First-principles data

1. Ga$_{4}$AsP$_{3}$ (Amm2, orthorhombic): HSE06 calculated E$_{g}$^dir 2.11 eV, calculated SOC-corrected band gap 1.95 eV [expt.: GaP0.75As0.25 (alloy, F-43m): band gap = 2.12 eV (300 K, indirect, single-crystal epitaxial film, optical measurement)]
2. BaAg$_{2}$SnS$_{4}$ (I222, orthorhombic): HSE06 calculated E$_{g}$^dir 1.88 eV
3. orthorhombic Lu$_{2}$W$_{3}$O$_{12}$: HSE06 calculated E$_{g}$^dir 6.34 eV, ρ 5.21 g/cm³, energy relative to competing phases -65 meV atom⁻¹
4. Ag$_{4}$Hg$_{3}$Sn$_{2}$Se$_{9}$ (P1, triclinic): HSE06 calculated E$_{g}$^dir 0.83 eV, calculated SOC-corrected band gap 0.78 eV
5. CuInSnS$_{4}$ (I$\bar{4}$, tetragonal): HSE06 calculated E$_{g}$^dir 1.82 eV [expt.: CuInSnS4 (I-4): band gap = 1.4 eV (nanostructure, UV-vis absorption)]
6. CaAl$_{2}$S$_{4}$ (Imma, orthorhombic): r2SCAN calculated E$_{g}$^dir 1.59 eV [expt.: CaAl2S4 (Fddd): optical gap = 4.83 eV (at 13 K, by optical absorption, on a single crystal)]
7. CuCd$_{2}$InS$_{4}$ (I$\bar{4}$2m, tetragonal): HSE06 calculated E$_{g}$^dir 1.51 eV, calculated SOC-corrected band gap 1.50 eV, ρ 4.70 g/cm³, energy relative to competing phases 10 meV atom⁻¹
8. Cu$_{2}$Al$_{2}$Te$_{3}$Se (C2, monoclinic): HSE06 calculated E$_{g}$^dir 2.03 eV, calculated SOC-corrected band gap 1.86 eV
9. orthorhombic ZnSiN$_{2}$: HSE06 calculated E$_{g}$^dir 5.17 eV
10. CdC$_{6}$O$_{4}$N$_{2}$H$_{2}$ (P2$_{1}$/c, monoclinic): HSE06 calculated E$_{g}$^dir 4.24 eV
11. MgHfO3 (R-3): HSE06 calculated E$_{g}$^dir 6.78 eV
12. Ca$_{2}$ZnN$_{2}$ (I4/mmm, tetragonal): HSE06 calculated E$_{g}$^dir 1.97 eV [expt.: smallest direct gap = 1.9 eV (crystalline Ca2ZnN2, powder)]